formula  space group  system  functional  result  measured
copper(II) sulfide  P63mc, #186  -  GGA-PBE  formation energy from the elements -0.2 eV atom⁻¹  CuS (P63/mmc): formation enthalpy -53.1 kJ/mol, or -0.275 eV/atom (298 K)
AuGaCl4  C2/m  on the lattice of AuAlCl4  PBEsol+D3  calculated minimum vertical band gap 1.568 eV  -
ordered Si1.5Ge0.5C  Imm2, #44  -  GGA-PBEsol  longest C–neighbour distance in the first coordination sphere 1.929 Å  -
cubic CaMoO3  -  -  PBEsol+U  mean atomic volume 12 Å3/atom  CaMoO3 (Pnma): volume 11.84 Å³/atom (diffraction)